Simulation summary

Within rigid-ion Morse (force field), MgZn4O5 [R3m] is found to have a bulk modulus of 145 GPa.
Within PBE, Co<sub>6</sub>MoNb [P4/mmm] is found to have a density of 9.548 g/cm³, a mean distance to the nearest neighbour of 2.531 Å, a lattice constant a of 3.613 Å, a lattice constant c of 7.228 Å and a mean distance from the Nb site to its 12 nearest neighbours of 2.577 Å.
Within HSE06, InBa<sub>2</sub>SbO<sub>6</sub> [P4/mmm] (remark: doubtful: the step to a band edge, which was taken from another method's bands, may not hold here) is found to have a calculated band gap of 1.11 eV.
Within AM05, InAg [P-3m1] (+1% biaxial strain in the (0001) plane) (remark: doubtful: the k-mesh, or the interpolation on it, may be too coarse) is found to have a density of states within about 0.2 eV of the Fermi level of 0.410 states/eV per atom and a mean Fermi velocity of 8.656 10⁵ m/s.
LiAlNi4Se8 [F-43m] was studied in revPBE, where its density of states within about 0.4 eV of the Fermi level equals 0.677 states/eV per atom.
Within GLLB-SC, GeC<sub>3</sub>O<sub>8</sub> [C2] (+1.5% biaxial strain in the (001) plane) is found to have a mean electron mass of 0.96 electron masses.
rock-salt LaSb [Fm-3m] (+1.5% biaxial strain in the (001) plane) was studied in r²SCAN, where its energy relative to the unstrained cell equals 6.748 meV/atom and its mean in-plane stress, positive in tension equals 1.961 GPa.
Within SCAN, HgTi3 [Pm-3m] (remark: doubtful) is found to have a mean Fermi velocity of 2.463 10⁵ m/s.
Within PET-MAD-S 1.6 (machine-learned potential), ZrPb<sub>2</sub>GeN<sub>4</sub> [Cm] (-1% biaxial strain in the (100) plane) is found to have a volume of 16.3 Å³ per atom.
Within r²SCAN+rVV10, a 2D sheet of ZrNBr (+1% biaxial strain in its plane) is found to have an ionization potential of 6.70 eV.
Al<sub>5</sub>AuW<sub>2</sub> [P4/mmm] (+1.5% biaxial strain in the (001) plane, other dimensions held) was studied in PBEsol (remark: doubtful), where its density of states within about 0.2 eV of the Fermi level equals 0.211 states/eV per atom.
Zn<sub>2</sub>PbPSb [P4mm] (at 2 GPa) was studied in r²SCAN, where its calculated band gap equals 0.00 eV.
Within PBEsol, SrC2N2S2 [C2/c] (remark: doubtful) is found to have a hole mass (harmonic mean over directions) of 1.516 m_e.
Within PBE0@PBE, HfLi<sub>8</sub>O<sub>6</sub> [R-3] (at 9 GPa) is found to have a calculated smallest direct gap of 8.541 eV.
Within MACE-MPA-0 (machine-learned potential), SnO<sub>2</sub> [P3<sub>1</sub>21] (remark: without LO-TO splitting) is found to have a top optical phonon of 664 cm⁻¹. When SnO2 (rutile, P42/mnm) is measured, the highest zone-centre phonon is 779.5 cm⁻¹ (powder, 80 K, Raman spectroscopy).
Within AM05, Ni<sub>3</sub>La<sub>7</sub> [P6<sub>3</sub>mc] is found to have a density of states within about 0.4 eV of the Fermi level of 1.153 states/eV per atom.
VNaS<sub>2</sub> [C2/m] (+4.5% biaxial strain in the (001) plane) was studied in MACE-MPA-0 (machine-learned potential), where its energy relative to the unstrained cell equals 14.10 meV/atom and its mean in-plane stress, positive in tension equals 2.780 GPa.
CoRe<sub>2</sub>Ca<sub>3</sub>O<sub>9</sub> [Cmcm] was studied in PBE+U, where its net moment equals 0.21 μB per atom.
InGaO3 [R3c] was studied in SevenNet-l3i5 (machine-learned potential), where its lowest optical phonon at the zone centre (negative if imaginary) equals 128.3 cm⁻¹.
Within PBE, HfTiGe2Si2 [F222] (-1.6% biaxial strain in the (010) plane) is found to have a volume of 15.8 Å³ per atom.
rutile HfO<sub>2</sub> (-0.8% biaxial strain in the (001) plane) was studied in rSCAN, where its mean electron mass equals 0.79 electron masses.
Within Stillinger-Weber (force field), ordered Cd<sub>0.75</sub>Hg<sub>0.25</sub>Te [P-43m] (+2% biaxial strain in the (001) plane) is found to have an energy relative to the unstrained cell of 4.827 meV/atom and a mean in-plane stress, positive in tension of 1.121 GPa.
Ni<sub>3</sub>PdGe<sub>4</sub> [Pm] (+2% uniaxial strain along [010]) was studied in PBE, where its calculated band gap equals 0.00 eV.
Within HSE06, MgPbRb<sub>2</sub>Br<sub>6</sub> [P4/mmm] (at 1.5 GPa) is found to have a calculated smallest direct gap of 2.521 eV.